DFT results

KTA (potassium titanyl arsenate) by HSE06 hybrid DFT -> static dielectric constant 15.9 [expt.: static permittivity = 18]
KTaO3 (space group Pm-3m) by revPBE+D3 (remark: of the electrons alone, at long wavelengths) -> refractive index 2.31, birefringence 0.000 [expt.: refractive index = 2.152 (single crystal, refractive index at 1539 nm)]
orthorhombic PbFeO(BO$_{3}$) (space group Pnma, no. 62) by rVV10 -> isotropic shear modulus 38.7 GPa, isotropic Young's modulus 100 GPa, isotropic Poisson's ratio 0.292, elastic constant C11 88.3 GPa, elastic constant C12 43.0 GPa, elastic constant C13 66.8 GPa
orthorhombic LaNi$_{12}$B$_{6}$ (space group Cmc2$_{1}$, no. 36) by r2SCANh -> volume 10.1 Å³ per atom [expt.: volume = 10.37 Å³/atom (diffraction)]
Na2MoO4 (space group Fd-3m) by BLYP -> formation energy -2.25 eV per atom [expt.: formation enthalpy = -364 kcal/mol (298 K)]
γ-CuBr (space group F-43m) by BEEF-vdW -> elastic constant C33 42.8 GPa, elastic constant C44 15.5 GPa, elastic constant C66 15.5 GPa [expt.: C44 = 14.7 GPa]
orthorhombic CsCuZrS$_{3}$ (space group Cmcm, no. 63) by HSEsol -> lattice constant a 3.746 Å, lattice constant b 15.264 Å, lattice constant c 9.738 Å [expt.: a = 3.781 Å (single crystal, 293 K, single-crystal X-ray diffraction, on the paper's own axes)]
cubic Li$_{2}$Pd$_{3}$B (space group P4$_{3}$32, no. 212) by HSEsol -> formation energy -0.52 eV per atom
RbTiO(AsO4) (space group Pna21) by DFT (PBEsol) -> static dielectric constant 20.5
Ca12Al14O33 (space group I-4) by rev-vdW-DF2 -> formation energy -3.21 eV per atom [expt.: Ca12Al14O33 (I-43d): formation enthalpy = -3.4034 eV/atom (298 K)]
cubic CABB (space group Fm-3m, no. 225) by PBE0 -> highest phonon at Γ with LO-TO splitting 173 cm⁻¹
orthorhombic Ba$_{3}$Dy$_{2}$P$_{4}$S$_{16}$ (space group Pbcn, no. 60) by r2SCAN0 (remark: 4f levels left out) -> calculated band gap 4.38 eV
hexagonal Ti$_{2}$CS (space group P6$_{3}$/mmc, no. 194) by LAK -> lattice constant a 3.230 Å, lattice constant c 11.289 Å [expt.: a = 3.209, c = 11.21 Å (Ti4C2S2 type, 298 K)]
CaB3O3(OH)5·4H2O (space group P21/c) by rVV10 -> formation energy -1.62 eV per atom
monoclinic copper(II) oxide (space group C2/c, no. 15) by vdW-DF-cx (remark: without LO-TO splitting) -> highest zone-center phonon frequency 532 cm⁻¹ [expt.: highest zone-centre phonon = 633.5 cm⁻¹ (monoclinic tenorite, powder, in situ Raman)]
Y-124 (Y-124) by vdW-DF-cx -> isotropic shear modulus 47.2 GPa, isotropic Young's modulus 125 GPa, isotropic Poisson's ratio 0.328, elastic constant C11 268 GPa, elastic constant C12 82.2 GPa, elastic constant C13 112 GPa
rhombohedral thallium bismuth sulfide (space group R-3m, no. 166) by RPBE -> formation energy -0.39 eV per atom
α-Cd3P2 (space group P42/nmc), on the r2SCAN structure by DD-r2SCANH with spin-orbit coupling -> calculated least direct gap 0.70 eV [expt.: band gap = 0.55 eV (bulk)]
LiCa3OsO6 (space group R-3c) by r2SCAN0 -> Debye temperature 516 K
Nd10OSe14 (space group I41/acd) by LAK -> volume 26.9 Å³ per atom [expt.: volume = 25.10 Å³/atom (293 K, diffraction)]
tetragonal yttrium orthovanadate (space group I4$_{1}$/amd, no. 141) by revPBE+D3 -> highest phonon at Γ with LO-TO splitting 940 cm⁻¹
alpha-aluminum oxide by DFT (PBE) -> longitudinal speed of sound 10.5 km/s, transverse speed of sound 6.14 km/s, Debye temperature 980 K [expt.: longitudinal speed of sound = 11.15 km/s (α, acoustic velocity for backward Brillouin scattering), transverse speed of sound = 6.402 km/s (α-Al2O3, 298 K, adiabatic, Hill average of single-crystal constants, resonance), Debye temperature = 1030 K (corundum, from elastic constants, from room-temperature mean sound velocity)]
α-gallium(II) telluride by r2SCAN0 -> lattice constant a 18.273 Å, lattice constant b 4.076 Å, lattice constant c 10.816 Å, cell angle β 107.88 degrees [expt.: a = 17.404, b = 4.077, c = 10.456 Å (on the paper's own axes)]
9R-barium ruthenate (space group R-3m, no. 166) by revTPSS -> lattice constant a 5.735 Å, lattice constant c 21.650 Å [expt.: a = 5.755, c = 21.621 Å (diffraction)]